Calculations on MgSn2O5 in Cmcm, #63 ([010] axis strained uniaxially by +2%) with MACE-MPA-0+D3(BJ) (machine-learned potential) yield a volume per atom of 13.3 A^3/atom. With PET-OMAD-S (machine-learned potential), we obtain for Y2InGaO6 in P-6m2 (at 3 GPa) a volume per atom of 12.9 A^3/atom. With PBE, we obtain for NaBaTiBiO6 in F-43m, #216 ([001] axis strained uniaxially by +2%) a volume per atom of 13.9 A^3/atom. With rigid-ion Morse (force field), we obtain for MgZn4O5 in I-4m2, #119 a volume per atom of 11.7 A^3/atom. Calculations on ZrHfO4 in P-4m2 with r2SCAN yield a volume per atom of 11.1 A^3/atom. With rev-vdW-DF2, we obtain for Cr2OSBr2 in Pmm2, #25 a volume per atom of 20.2 A^3/atom. With SevenNet-0 (machine-learned potential), we obtain for YAgF4 in R-3m a volume per atom of 15.5 A^3/atom. Calculations on Ge3Si3N8 in P-6, #174 with MACE-MPA-0 (machine-learned potential) yield a volume per atom of 11.6 A^3/atom. Calculations on HfCoNi2Si4 in Pm, #6 (at a pressure of 10 GPa) with PET-OMAD-S (machine-learned potential) yield a volume per atom of 12.2 A^3/atom. Calculations on MgCdSe2 in R3m with PET-MAD-S 1.6 (machine-learned potential) yield a volume per atom of 27.5 A^3/atom. Calculations on Sb4Se3Te3 in C2/m, #12 with MACE-MPA-0+D3(BJ) (machine-learned potential) yield a volume per atom of 29.3 A^3/atom. With PBEsol, we obtain for wurtzite GaSb ((10-10) plane strained biaxially by -1%) a volume per atom of 28.1 A^3/atom. In the lab, LaZn2 (Imma) shows a volume of 23.00 Å³/atom (diffraction). Calculations on LaZn2 in P6/mmm with PBEsol yield a volume per atom of 21.4 A^3/atom. Calculations on Ir4SiGe3 in Pm, #6 with PET-OMat-S (machine-learned potential) yield a volume per atom of 15.7 A^3/atom. When LaCuOS (P4/nmm) is measured, the volume is 17.00 Å³/atom (diffraction). Calculations on LaCuOS in P4/nmm with PET-OMAD-S+D3(BJ) (machine-learned potential) (remark: doubtful: it relaxed to a cell whose proportions differ from the given one's by over 8%) yield a volume per atom of 15.6 A^3/atom. In experiments on CaZrO3 (Pm-3m) at ambient pressure, the volume is 12.99 Å³/atom (diffraction). Calculations on cubic CaZrO3 in Pm-3m (at 6 GPa) with PET-OMAD-S (machine-learned potential) yield a volume per atom of 13.3 A^3/atom. Calculations on YScIn2N4 in R-3m, #166 ([11-20] axis strained uniaxially by -3%) with PBEsol yield a volume per atom of 12.4 A^3/atom. Calculations on CdHfSb2 in R3m, #160 (at a pressure of 1 GPa) with MACE-MPA-0 (machine-learned potential) (remark: doubtful: it relaxed to a cell whose proportions differ from the given one's by over 8%) yield a volume per atom of 34.4 A^3/atom. Measurements on unstrained ThGeO4 (I41/amd) find a volume of 14.24 Å³/atom (diffraction). Calculations on ThGeO4 in I41/amd (-1% uniaxial strain along [100]) with r2SCAN yield a volume per atom of 14.3 A^3/atom. With LDA, we obtain for W3MoO12 in P4/mmm, #123 a volume per atom of 13.6 A^3/atom. With PBE+D3(BJ), we obtain for MgSn3O4 in Pmm2, #25 (at a pressure of 4.5 GPa) a volume per atom of 15.5 A^3/atom. In experiments on Ti (P63/mmc) at ambient pressure, the volume is 17.66 Å³/atom (diffraction). Calculations on fcc Ti (at a pressure of 2 GPa) with r2SCAN yield a volume per atom of 17.1 A^3/atom. Calculations on BiSbTe3 in P21/m, #11 with PBE+D3(BJ) yield a volume per atom of 32.7 A^3/atom. With PET-MAD-S 1.6 (machine-learned potential), we obtain for Hf3NbC2N2 in Cm (-3% uniaxial strain along [001]) a volume per atom of 11.7 A^3/atom.